Simulation summary

SnGeO4 (space group Cmmm); PET-MAD-S 1.6+D3(BJ) (machine-learned potential); volume: 10.6 Å³/atom
KBaPbNbO6 (space group F-43m); DFT-PBEsol; ΔEf: -2.24 eV atom⁻¹
LiHNb2O6 (space group R3, rhombohedral), at a pressure of 1.5 GPa; DFT-PBE; direction-averaged hole mass mh (harmonic mean): 1.723 m₀
GeSi5 (space group P3m1, trigonal), at a pressure of 4 GPa; DFT-PBE; lattice parameter a: 3.843 Å; lattice parameter c: 18.79 Å; mass density: 2.945 g cm⁻³; average nearest-neighbor distance: 2.340 Å; d_min(Ge–first shell): 2.365 Å; longest Ge–neighbour distance in the first coordination sphere: 2.386 Å
VPtS4 (space group P2/m), at 1 GPa; DFT-HSE06; calculated band gap: 0.00 eV
YIn2Al2N5 (space group Cm); RPBE; direction-averaged hole mass mh (harmonic mean): 1.550 m₀
ZrTaWN3 (space group P3m1), at 10 GPa; PET-OMAD-S (machine-learned potential); volume: 10.4 Å³/atom
BiSbSeTe2 (space group R3m, rhombohedral); HSE06@PBE (remark: doubtful: the step to a band edge, which was taken from another method's bands, may not hold here); calculated band gap: 0.00 eV
intermetallic Mn2AuZn (space group P4/mmm, tetragonal), uniaxial strain ∥ [110]: +0.75%; WC (remark: not the ground state); average DOS within approximately ±0.2 eV of the Fermi level: 0.572 states/eV per atom; mean Fermi speed: 4.694 10⁵ m/s; spin polarization P close to the Fermi level: -42.56 %; max. atomic spin moment ms: 3.756 μB
yttrium monoaluminate (YAlO3) (space group Cm, monoclinic); DFT-PBE; average first-shell bond length around the Y site: 2.272 Å
Ti5SSe5Te4 (space group P3m1, trigonal); r2SCAN+rVV10 (remark: doubtful: it includes the strain energy of another functional's geometry); ΔEf: -1.12 eV atom⁻¹
antifluorite disodium telluride, uniaxial strain ∥ [111]: +0.8%; PBE+D3(BJ); volume: 31.2 Å³/atom; vs measured: unstrained Na2Te (Fm-3m): volume 32.42 Å³/atom (diffraction)
Ti3GeO8 (space group Cm, monoclinic); DFT-PBEsol; ΔEf: -2.80 eV atom⁻¹
Mn2Co2OF6 (space group Fd-3m, cubic); DFT-r2SCAN; total magnetic moment per atom: 1.46 μB per atom
intermetallic PbSn (space group P3m1, trigonal); DFT-PBEsol; volume: 30.7 Å³/atom
Na4Mn4PAs3 (space group P4mm, tetragonal); DFT-PBEsol; lattice parameter a: 3.993 Å; lattice parameter c: 13.95 Å; mass density: 4.236 g cm⁻³; average nearest-neighbor distance: 2.629 Å; d_min(Na–first shell): 3.011 Å; longest Na–neighbour distance in the first coordination sphere: 3.497 Å
Ir2ZnB2 (iridium zinc boride) (space group I4/mmm, tetragonal); DFT-PBE; calculated band gap: 0.00 eV
TiOCl (space group Pmmn), -3% biaxial strain in the (001) plane; DFT (LDA); average DOS within approximately ±0.2 eV of the Fermi level: 0.433 states/eV per atom; half-trace of the in-plane stress tensor (compression negative): -7.473 GPa
zeta-diniobium pentoxide, uniaxial strain ∥ [100]: -1%; DFT-PBE; direction-averaged hole mass mh (harmonic mean): 3.759 m₀
ZrTi2N3 (space group P2/m); PET-OMAD-S (machine-learned potential); ΔEf: -1.91 eV atom⁻¹
ordered Mg0.5Zn0.5Se (space group P3m1, trigonal), -1.6% isotropic strain within the (0001) plane; DFT-PBE; strain energy per atom: 4.116 meV atom⁻¹; half-trace of the in-plane stress tensor (compression negative): -1.580 GPa
lead(II) selenite (PbSeO3), isolated sheet, +3% in-plane biaxial strain; r2SCAN+SOC; me*: 1.91 m₀
ordered Hf0.25Zr0.75Si (space group Pm, monoclinic); DFT (LDA); volume: 16.8 Å³/atom
ZnSiSb2 (space group P4/mmm), on the lattice of ZnSiBi2; PBE+SOC; average DOS within approximately ±0.2 eV of the Fermi level: 0.519 states/eV per atom
NbW2Mo3C6 (niobium tungsten molybdenum carbide) (space group P3m1, trigonal), uniaxial strain ∥ [11-20]: +4.5%; DFT-PBE; calculated band gap: 0.00 eV
rock-salt SiC (space group Fm-3m); PBE+D4; calculated band gap: 0.00 eV; vs measured: SiC (6H, P63mc): band gap 3.03 eV (0 K, indirect)
PbCdSeTe (space group R3m, rhombohedral); RPBE; minimum optical phonon frequency ω_min at the Γ point (imaginary modes negative): 41.71 cm-1
cobalt monoselenide (CoSe) (space group P6_3/mmc, hexagonal), uniaxial strain ∥ [0001]: +1%; CHGNet 0.3.0 (machine-learned potential) (remark: doubtful: it relaxed to a cell whose proportions differ from the given one's by over 8%); strain energy per atom: 0.639 meV atom⁻¹; uniaxial stress (+ tensile, − compressive): 1.226 GPa
trigonal tellurium (space group P3_121, trigonal); DFT-PBE; lattice parameter c: 5.960 Å; mass density: 6.056 g cm⁻³; vs measured: a = 4.45, c = 5.91 Å (hexagonal (trigonal symmetry)), density 6.25 g/cm³ (hexagonal-rhombohedral)
FeB (space group Cmcm); DFT-PBEsol; total magnetic moment per atom: 0.60 μB per atom; vs measured: FeB (Pnma): saturation moment per atom 0.56 μB (extrapolated to 0 K)
Ga2AlAs2Sb (space group P3m1, trigonal); DFT-PBEsol; lattice parameter a: 4.120 Å; lattice parameter c: 10.09 Å; mass density: 4.907 g cm⁻³; average nearest-neighbor distance: 2.486 Å
MnPtTe2 (space group P-3m1), +1.5% uniaxial strain along [11-20], other dimensions held; DFT-PBE; total magnetic moment per atom: 0.00 μB per atom